Al$_3$GaN$_4$ [P$\bar{4}$3m] (under an applied pressure of 16 GPa) was studied in MS2, where its calculated VBM–CBM gap equals 3.78 eV. Measurements on Al3GaN4 (alloy, P63mc) find a band gap of 5.2 eV (film, doped, 295 K, photoluminescence). Ge$_8$SSe$_7$ [Cm] (+0.8% (001) biaxial strain) was studied in rev-vdW-DF2, where its calculated VBM–CBM gap equals 0.89 eV. Sb$_2$Te$_3$ (antimony(III) telluride) [C2/c] was studied in GGA-PBEsol, where its calculated VBM–CBM gap equals 0.00 eV. As measured, Sb2Te3 (rhombohedral, R-3m) has a band gap of 0.3 eV. Within PBE0@PBE, monoclinic gallium sesquisulfide [Cc] (remark: doubtful) is found to have a calculated VBM–CBM gap of 3.46 eV. In the lab, Ga2S3 (Cc) shows a band gap of 3.4 eV. Ruddlesden-Popper Mn$_2$Sr$_3$O$_7$ was studied in revPBE, where its calculated VBM–CBM gap equals 0.00 eV. Within HSE06, HfSi$_2$N$_4$ [R3m] is found to have a calculated VBM–CBM gap of 3.51 eV. Within HSE06@PBE, calcite-type strontium carbonate (+1.5% uniaxial deformation along [1$\bar{1}$00]) is found to have a calculated VBM–CBM gap of 6.58 eV. Within HSE06@PBE, ZnSe (zinc(II) selenide) [P6$_3$mc] (cell parameters taken from ZnS) is found to have a calculated VBM–CBM gap of 3.20 eV. As measured, unstrained ZnSe (wurtzite, P63mc) has a band gap of 2.8 eV (300 K, direct). Within GGA-PBEsol, AlSi$_2$TaO$_8$ [I$\bar{4}$m2] (cell parameters taken from ScSi$_2$TaO$_8$) is found to have a calculated VBM–CBM gap of 3.60 eV. GeSc$_2$SeTe$_3$ [Imm2] (+3% uniaxial deformation along [010]) was studied in GGA-PBEsol (remark: doubtful: the gap is so narrow that the bands may be crossed or inverted), where its calculated VBM–CBM gap equals 0.03 eV. W$_2$SSe$_3$ [P$\bar{3}$m1] (ordered P$\bar{3}$m1 structure with 5% unlike-atom pairs) was studied in GFN1-xTB (tight binding), where its calculated VBM–CBM gap equals 1.11 eV. Within HSE06@PBE, a 2D sheet of Sb$_8$Se$_6$Te$_5$S (ε$_{biax}$ = +2% in plane) is found to have a calculated VBM–CBM gap of 0.88 eV. Ni$_2$IrCoSi$_4$ [Pm] was studied in r²SCAN, where its calculated VBM–CBM gap equals 0.00 eV. Al$_2$PAs [R3m] (-0.5% (0001) biaxial strain) was studied in GW (G₀W₀@PBE), where its calculated VBM–CBM gap equals 2.01 eV. Within r²SCAN, ZnCdS$_2$ [P$\bar{4}$m2] is found to have a calculated VBM–CBM gap of 1.92 eV. Ta$_2$O$_5$ (tantala) [Cmmm] (+1% (100) biaxial strain) was studied in GGA-PBEsol, where its calculated VBM–CBM gap equals 2.11 eV. Experimentally, unstrained Ta2O5 (phase not stated) has a band gap of 4.0 eV (approximate).